- NiGe [C2/m], +1% biaxial strain in the (001) plane: r2SCAN+rVV10 average volume per atom 13 Å3/atom; vs observed: unstrained NiGe (Pnma): volume = 13.40 Å³/atom (diffraction)
- CoPt2Cu3 [Pmmm], +1% biaxial strain in the (001) plane: WC calculated band gap 0.0 eV
- NbGe [Immm], -0.75% uniaxial strain along [100]: PET-MAD-S 1.6 (machine-learned potential) average volume per atom 17 Å3/atom
- CuTiB [R-3m]: DFT (PBEsol) N(E) within ~0.2 eV of EF 0.530 states/eV per atom, total energy with respect to the P-3m1 structure 14.59 meV per atom
- Sc2Cu2Al [P4/mbm]: PET-MAD-S 1.6 (machine-learned potential) isotropic shear modulus μ (Hill approximation) 30.67 GPa, Hill Young's modulus EH 81.50 GPa, C11 116.3 GPa, C12 58.28 GPa, C13 69.05 GPa, C33 91.04 GPa
- iron diboride [P6/mmm]: DFT (PBEsol) density 6.080 g/cm3, ⟨dNN⟩ 1.900 Å, unit-cell parameter a 3.033 Å, c 2.655 Å, avg. NN distance at the Fe site (12 neighbors) 2.198 Å; vs observed: a = 3.045, c = 3.035 Å (diffraction)
- TiMnTe4 [C2/m], at 2 GPa: rev-vdW-DF2 N(E) within ~0.2 eV of EF 0.631 states/eV per atom, spin polarisation in the vicinity of the Fermi level -7.78 %, largest single-site spin moment (m_max) 2.751 μ_B
- SnAg3Pt4 [I4/mmm], +2.4% biaxial strain in the (110) plane, other dimensions held: SG4 total energy per atom referenced to zero strain 22.36 meV per atom, direction-averaged in-plane stress σip (positive for tension) 8.713 GPa
- Pd8Ge [I4/mmm]: GFN1-xTB (tight binding) (remark: doubtful: it relaxed to a cell whose proportions differ from the given one's by over 8%) lowest zone-center optical phonon frequency (negative if imaginary) 57.47 cm^-1
- Y3Se4 [R-3m]: DFT-LDA N(E) within ~0.2 eV of EF 0.276 states/eV per atom
- C18H16N2O4 [P-1], at 4.5 GPa: r2SCAN+D3(BJ)-ATM average volume per atom 8 Å3/atom; vs observed: C18H16N2O4 (P-1) at ambient pressure: volume = 9.92 Å³/atom (293 K, diffraction)
- IrBiTe [Pmn21]: vdW-DF2 bulk modulus B 75 GPa